Computed values

CoIr2Cu3Al3 (Fmm2) by DFT (r2SCAN) -> density of states within about 0.4 eV of the Fermi level 0.417 states/eV per atom, energy of mixing from CoCuAl and IrCuAl in the I4mm structure 2.793 meV/atom
Mg2Pt5Sb (Pbam), neutral Pt vacancy (V_{Pt}) (site 2 of 3), relative to the pure elements, supercell of 32 atoms by DFT (r2SCAN) -> formation energy 1.01 eV
In4P3As (R3m) by BEEF-vdW -> calculated band gap 0.28 eV
Ca2MnI6 (R-3), atomically thin sheet, layer count 1 by BEEF-vdW -> largest spin moment on one atom 4.406 μB
La5FeAg2 (Pbam) by AM05 -> density of states within about 0.4 eV of the Fermi level 1.156 states/eV per atom
Ti6C3N2 (C2/m) by DFT (PBEsol) -> elastic Debye temperature 875.3 K
Ag5Al6 (C2/m), Cd substituting for Al (next to 2 Ag and 10 Al), 1 in 18 by HISS+SOC -> density of states within about 0.4 eV of the Fermi level 0.249 states/eV per atom
VInF3 (C2/m) by PET-OMat-S (machine-learned potential) -> volume 20.0 Å³/atom
Ti7PtC5 (Cm), far pair by r²SCAN+SOC (remark: doubtful: it includes the strain energy of another functional's geometry) -> interaction energy of the pair (negative for attraction) 1.063 eV
CaInGe (P63/mmc), Ta substituting for Ca (next to 6 Ge), 1 in 12 by OFR2 (remark: doubtful: it includes the strain energy of another functional's geometry) -> substitution energy 3.56 eV
W3Fe4Ga (Pmmm) by DFT (r2SCAN) -> density of states within about 0.4 eV of the Fermi level 0.779 states/eV per atom, spin polarisation near the Fermi level 6.42 %, shear modulus (Hill average) 75.56 GPa, Young's modulus (Hill average) 201.4 GPa, largest spin moment on one atom 2.371 μB, Poisson's ratio (Hill average) 0.333
CmCl3 (P6_3/m) by hybrid DFT (HSE06) -> largest spin moment on one atom 6.782 μB
Pd3Ge (010) surface (Pnma), 11.6-Å-thick slab by DFT (r2SCAN) -> density of states within about 0.2 eV of the Fermi level 0.444 states/eV per atom
AgCu2AuSn2 (Cmcm) by PET-OMat-S (machine-learned potential) -> formation energy -0.04 eV/atom
BaZnPb (Cmcm) by GAM -> calculated band gap 0.00 eV
Y4ScSb5 (100) surface (I4/m), 9.6-Å-thick slab by hybrid DFT (HSE06) -> electron affinity 4.12 eV
ZnAl3 (P4/mmm), (110) surface, 4.0 Å film by rMS-RPBEl (remark: doubtful: it includes the strain energy of another functional's geometry) -> surface energy 1.03 J/m2
ScAl3C3 (P6_3/mmc), Sc-site Pb (Pb_{Sc}), on 1 of 6 sublattice sites by WC -> calculated gap between filled and empty levels 0.000 eV
TaNbW6 (Cmmm), neutral Ta-on-Nb antisite (Ta_{Nb}), simulation box of 32 atoms by hybrid DFT (HSE06) -> density of states within about 0.4 eV of the Fermi level 0.333 states/eV per atom
CaYPt2 (P4/mmm), neutral Pt vacancy (V_{Pt}), relative to the pure elements, supercell of 32 atoms by PET-MAD-S 1.6 (machine-learned potential) -> formation energy 1.90 eV
Th3N4 (R-3m), Y substituting for Th (4-fold site), 1 in 21 by DFT (PBEsol) -> substitution energy 1.26 eV
Po3Bi2 (R-3m) by r²SCAN+D4 -> volume 37.0 Å³/atom
Ti8C2N3 (C2/m), (110) surface, 5.1 Å film by hybrid DFT (HSE06) -> calculated band gap 0.00 eV
FeGe (Pm-3m) by DFT (r2SCAN) (remark: doubtful) -> bulk modulus 209 GPa [measured: FeGe (cubic B20, P213): bulk modulus = 130 GPa (295 K, high-pressure synchrotron powder diffraction)]
Y2Ni2O7 (Fd-3m), O-site S (S_{O}) (next to 2 Ni), on 1 of 28 sublattice sites by vdW-DF2 (remark: doubtful: the moment doesn't fit the electron count, so bands are partly filled on this k-mesh) -> net spin moment of the cell 2.542 μB, largest spin moment on one atom 0.626 μB
Li2ZnSiS4 (100) surface (I-4), 11.1-Å-thick slab by HISS -> calculated smallest direct gap 4.606 eV
BaPbRu2O6 (P3m1) by LAK (remark: doubtful: it includes the strain energy of another functional's geometry) -> energy of mixing from BaRuO3 and PbRuO3 in the P63mc structure 9.079 meV/atom
Ga3SiCPN2 (Pm) by hybrid DFT (HSE06) -> calculated band gap 1.48 eV
La6Sn2NO (Fm-3m), N-site C (C_{N}), on 1 of 4 sublattice sites by PET-OMAD-S (machine-learned potential) -> substitution energy 2.52 eV
Ti4Fe2As3 (Amm2) by DFT (PBEsol) -> bulk modulus 168 GPa
SrTiPt2Al (I-4m2), Al-site Hg (Hg_{Al}), on 1 of 5 sublattice sites by DFT (PBEsol) -> substitution energy 1.19 eV
AlSiP3 (100) surface (Pnma), 8.8-Å-thick slab by HSEsol (remark: doubtful: it includes the strain energy of another functional's geometry) -> surface energy 0.90 J/m2